DD-r²SCANH predicts that thoreaulite (Ta2SnO6) (-2% axial strain in the [010] direction) has a calculated min. direct gap of 3.552 eV.
LDA gives tetragonal ordered In0.8Ga0.2N in I4/m (+0.8% axial strain in the [100] direction) (remark: doubtful: the gap is so narrow that the bands may be crossed or inverted) a calculated min. direct gap of 0.771 eV. Measurements on In0.8Ga0.2N (alloy, P63mc) find a band gap of 0.98 eV (film, 10 K, photoluminescence).
AM05 gives In3Al3P4As2 in P3m1 (+2% biaxial strain in the (0001) plane) a calculated min. direct gap of 0.920 eV.
HSE06 predicts that monoclinic Ag2SbInTe4 in C2 (cell parameters taken from Ag2SbGaTe4) has a calculated min. direct gap of 1.370 eV and a hole eff. mass (directional harmonic avg.) of 0.620 m0.
vdW-DF-cx gives orthorhombic NbReTe4 in Pmmn a calculated min. direct gap of 0.772 eV.
r2SCAN predicts that monoclinic Ga2Al3BAs6 in Cm has a calculated min. direct gap of 0.824 eV.
B3LYP gives Zn4O3S in I-42m (+1.6% uniaxial strain along [110], other dimensions held) a calculated min. direct gap of 2.598 eV.
AM05+U predicts that orthorhombic Cu2GaAlSe4 in Aem2 (remark: doubtful: the gap is so narrow that the bands may be crossed or inverted) has a calculated min. direct gap of 0.135 eV.
HSE06 gives rhombohedral PbBi2ZrO6 in R3 a calculated min. direct gap of 3.564 eV.
GLLB-SC predicts that trigonal MgCd2Zn3S6 in P3m1 ((11-20)-plane biaxial strain: +2%) has a calculated min. direct gap of 2.558 eV.
Hartree-Fock gives triclinic C18H4F4N4O4 in P-1 a calculated min. direct gap of 9.190 eV.
rev-vdW-DF2 predicts that orthorhombic hydrogen chloride in Pnma (under an applied pressure of 6 GPa) has a calculated min. direct gap of 4.815 eV.
HSE03 gives monoclinic Sr2HfPtO6 in C2/m (under an applied pressure of 20 GPa) a calculated min. direct gap of 3.685 eV.
BLYP predicts that orthorhombic Ga2BN3 in Imm2 (under an applied pressure of 10 GPa) has a calculated min. direct gap of 3.111 eV.
HSE06 gives tetragonal K4Cd4As2BiSb in I4mm ((110)-plane biaxial strain: -1.2%) a calculated min. direct gap of 0.564 eV, a strain energy per atom of 1.618 meV per atom and a mean biaxial stress (tension positive) of -0.729 GPa.
HSE06 gives tetragonal Ge2ZrSnO6 in P4/mmm a calculated min. direct gap of 2.847 eV and a median of the optical transition energies of 6.134 eV.
HSE06+D3(BJ) gives orthorhombic silver(I) tricyanomethanide in Ima2 a calculated min. direct gap of 4.724 eV.
HSE06+D3 gives triclinic BSeS in P-1 a calculated min. direct gap of 3.155 eV, a shear modulus (VRH average) of 6.16 GPa, an E_Hill of 15.32 GPa and a Poisson's ratio (Voigt–Reuss–Hill average) of 0.244.
HSE06+D3(BJ) gives rhombohedral Bi2SbGaS6 in R3m (under an applied pressure of 6 GPa) a calculated min. direct gap of 0.632 eV.
GW (G0W0@r²SCAN) gives B2ClBr5 in Pm a calculated min. direct gap of 7.288 eV.
r²SCANh gives CsCl-type strontium monoxide (under an applied pressure of 15 GPa) a calculated min. direct gap of 4.052 eV. In experiments on SrO (NaCl type, Fm-3m) at ambient pressure, the smallest direct gap is 5.79 eV (single crystal, 2 K, direct gap at X point).
r²SCAN+D3(BJ) gives monoclinic Cs2BiSbO4 in C2 a calculated min. direct gap of 2.667 eV.
HSE06 gives orthorhombic HgZn4S3Se2 in Imm2 ((100)-plane biaxial strain: +2.4%) a calculated min. direct gap of 1.756 eV, a strain energy per atom of 9.406 meV per atom and a mean biaxial stress (tension positive) of 2.840 GPa.
TPSS predicts that Na4HF3 in Pm-3m has a calculated min. direct gap of 5.976 eV.